{"formula": "Zn₂BeMnTe₄", "sg": "I4̄2m, tetragonal", "xc": "r2SCAN+rVV10", "maximum local moment m_max [Bohr magnetons]": 4.36, "magnetisation μ0M [T]": 0.00, "energy change from FM to the most stable non-FM ordering [meV per magnetic atom]": -5}
{"formula": "LiNiMn2F7", "sg": "P-1", "xc": "r2SCAN+U", "maximum local moment m_max [Bohr magnetons]": 4.21, "magnetisation μ0M [T]": 0.72, "energy change from FM to the most stable non-FM ordering [meV per magnetic atom]": -17}
{"formula": "Mg₂VReO₆", "sg": "R3, rhombohedral", "xc": "DFT (r2SCAN)", "maximum local moment m_max [Bohr magnetons]": 1.14, "magnetisation μ0M [T]": 0.00, "energy change from FM to the most stable non-FM ordering [meV per magnetic atom]": -16}
{"formula": "YSc₃Rh", "sg": "Pbcm, orthorhombic", "xc": "DFT (PBE)", "ΔHf [eV per atom]": -0.40}
{"formula": "LaPt2Ge2", "sg": "P21/c", "xc": "DFT (r2SCAN)", "volume [Å³ per atom]": 19.5}
{"formula": "Cd₂P₂Se₆", "sg": "R3̄, rhombohedral", "xc": "DD-RSH-CAM with spin-orbit coupling", "theoretical E_gap [eV]": 2.52, "measured": "band gap = 2.28 eV (rhombohedral)"}
{"formula": "K₄ScCr₂F₁₂", "sg": "I4₁, tetragonal", "xc": "r2SCAN+U", "volumetric mass density [g/cm³]": 3.11}
{"formula": "Mn3NiN", "sg": "P4/mmm", "xc": "DFT (r2SCAN)", "remark": "the magnetic order is undecided", "magnetization M [μB per atom]": 0.50}
{"formula": "GdRhF₆", "sg": "R3̄, rhombohedral", "xc": "DFT (r2SCAN)", "maximum local moment m_max [Bohr magnetons]": 6.84, "magnetisation μ0M [T]": 0.68, "energy change from FM to the most stable non-FM ordering [meV per magnetic atom]": 0.0}
{"formula": "CsLuTe₂", "sg": "R3̄m, rhombohedral", "xc": "r2SCAN+rVV10", "volumetric mass density [g/cm³]": 6.24, "energy relative to competing phases [meV atom⁻¹]": -73, "cohesive energy [eV per atom]": 4.17}
{"formula": "Na₂BaFeV₂O₈", "sg": "P3̄m1, trigonal", "xc": "r2SCAN+U", "volume [Å³ per atom]": 13.7, "measured": "volume = 13.65 Å³/atom (293 K, diffraction)"}
{"formula": "AlOBr", "sg": "Pmmn, orthorhombic", "xc": "hybrid DFT (HSE06)", "theoretical Eg (direct) [eV]": 5.85}
{"formula": "Li₄CoFe₃O₈", "sg": "P4̄m2, tetragonal", "xc": "r2SCAN+U", "maximum local moment m_max [Bohr magnetons]": 3.96, "magnetisation μ0M [T]": 0.00, "energy change from FM to the most stable non-FM ordering [meV per magnetic atom]": -105}
{"formula": "MoAl₃", "sg": "C2/m, monoclinic", "xc": "DFT (r2SCAN)", "ΔHf [eV per atom]": -0.35}
{"formula": "Pa2N2Po", "sg": "I4/mmm", "xc": "DFT (r2SCAN)", "K0 [GPa]": 86}
{"formula": "Sc₂ZrAs₂Se₂", "sg": "C2/m, monoclinic", "xc": "r2SCAN+rVV10", "volume [Å³ per atom]": 22.9}
{"formula": "Tl2HgI4", "sg": "Pnma", "xc": "r2SCAN+rVV10", "volumetric mass density [g/cm³]": 6.37, "energy relative to competing phases [meV atom⁻¹]": 53, "cohesive energy [eV per atom]": 2.13}
{"formula": "NbGa3", "sg": "I4/mmm", "xc": "DFT (r2SCAN)", "magnetization M [μB per atom]": 0.00}
{"formula": "NaCo₄S₄", "sg": "I4/m, tetragonal", "xc": "DFT (PBE)", "volumetric mass density [g/cm³]": 4.58, "energy relative to competing phases [meV atom⁻¹]": 84, "cohesive energy [eV per atom]": 4.21, "D(EF) [per eV per atom]": 0.72}
{"formula": "KLi₂GdAs₂", "sg": "P3̄m1, trigonal", "xc": "DFT (r2SCAN)", "maximum local moment m_max [Bohr magnetons]": 7.03, "magnetisation μ0M [T]": 0.00, "energy change from FM to the most stable non-FM ordering [meV per magnetic atom]": -1}
{"formula": "IrB", "sg": "P6₃/mmc, hexagonal", "case": "(101̄2) surface", "xc": "DFT (r2SCAN)", "surface energy σ [J m-2]": 2.02}
{"formula": "Th(CO3)2", "sg": "C2/c", "xc": "r2SCAN+rVV10", "magnetization M [μB per atom]": 0.00}
{"formula": "Li₂Mn₄Au₃", "sg": "Aem2, orthorhombic", "xc": "DFT (r2SCAN)", "ΔHf [eV per atom]": -0.35}
{"formula": "PtPb₄", "sg": "P4/nbm, tetragonal", "xc": "DFT (r2SCAN)", "volume [Å³ per atom]": 27.6, "measured": "volume = 26.55 Å³/atom (diffraction)"}